formula & symmetry & case & functional & remark & enthalpy of formation [eV atom⁻¹] & expt. \\
\hline
PtSe$_4$V & No. 12 & - & PBE+D3(BJ) & - & -0.44 & - \\
ILaS$_4$Sc$_2$ & No. 123 & - & r²SCAN & - & -2.07 & - \\
GePt$_2$ & No. 194 & - & TPSS & doubtful: it includes the strain energy of another functional's geometry & -0.25 & - \\
BiTe (bismuth monotelluride) & No. 216 & - & GGA-PBE & doubtful: it includes the strain energy of another functional's geometry & 0.18 & BiTe (P-3m1): formation enthalpy -34 kJ/mol (298 K, EMF of concentration cells) \\
MoTaSe2Te2 & P3m1 & - & GGA-PBEsol & doubtful: it includes the strain energy of another functional's geometry & -0.52 & - \\
Cu$_3$In$_2$O$_6$Sc & No. 12 & - & GGA-PBE & doubtful: it includes the strain energy of another functional's geometry & -1.53 & - \\
As4PI & P4mm & - & MACE-MPA-0 (machine-learned potential) & doubtful: it includes the strain energy of another functional's geometry & 0.30 & - \\
Re$_2$Se$_3$Te & No. 156 & - & PBE+rVV10L & - & 0.00 & - \\
In2AuSb3 & Imm2 & - & r²SCAN & - & -0.06 & - \\
Hg$_4$MgS$_5$ & No. 119 & - & MACE-MPA-0 (machine-learned potential) & - & -0.39 & - \\
cubic BZO & No. 221 & relaxed from Pm-3m & r²SCAN & doubtful: it includes the strain energy of another functional's geometry & -3.60 & formation enthalpy -1779.4 kJ/mol \\
GePtSi & No. 119 & - & GGA-PBEsol & - & -0.08 & - \\
NiAs-type MnSb & P63/mmc & - & MACE-MPA-0 (machine-learned potential) & - & -0.06 & formation enthalpy -27.2 kJ/mol, or -0.141 eV/atom (hexagonal, 298 K) \\
CdHgS$_4$Sn & No. 82 & - & GGA-PBE & - & -0.36 & - \\
AsIMo & No. 187 & - & rev-vdW-DF2 & - & 0.09 & - \\
N$_8$Si$_6$Sr & No. 44 & - & WC & doubtful: it includes the strain energy of another functional's geometry & -1.24 & - \\
Mo$_3$O$_{12}$W & No. 6 & - & DFT-LDA & doubtful: it includes the strain energy of another functional's geometry & -2.29 & - \\
CNTiW & No. 160 & - & GGA-PBE & - & -0.69 & - \\
F$_{12}$MgMn$_3$Rb$_4$ & No. 229 & - & PBE+U & - & -3.15 & - \\
GeSb$_2$Te$_4$ (GST124) & No. 160 & - & rev-vdW-DF2 & - & -0.11 & GeSb2Te4 (layered tetradymite-like, R-3m): formation enthalpy -79.14 kJ/mol (298 K, silver-saturated, extrapolated from 455-505 K, EMF of galvanic cells) \\
GaInP$_2$ & No. 156 & - & PW91 & - & -0.30 & - \\
I$_6$K$_4$Pb & No. 55 & - & GGA-PBEsol & - & -1.40 & - \\
AgHg2N & P4/mmm & - & GGA-PBE & doubtful: it includes the strain energy of another functional's geometry & 0.85 & - \\
O$_4$TiV & No. 44 & - & WC & doubtful: it includes the strain energy of another functional's geometry & -2.83 & - \\